LaRh2As2 (P4/nmm): calculated and measured properties

Band gap: measured: 0 eV (tetragonal CaBe2Ge2-type, metallic, no gap) | calculated: LDA 0.00 eV; PW91 0.00 eV; PBE 0.00 eV; vdW-DF 0.00 eV; r2SCAN+rVV10 0.00 eV; r²SCAN 0.00 eV; LAK 0.00 eV; WC 0.00 eV
Debye temperature: measured: 300 K (tetragonal CaBe2Ge2-type, single crystal, calorimetric, relaxation calorimetry) | calculated: r²SCAN 305 K
Lattice constant a: measured: 4.315 Å (tetragonal); 4.313 Å (tetragonal CaBe2Ge2-type, powder XRD); 4.314 Å (CaBe2Ge2-type tetragonal, 300 K, x-ray diffraction) | calculated: PBE 4.337 Å; r²SCAN 4.326 Å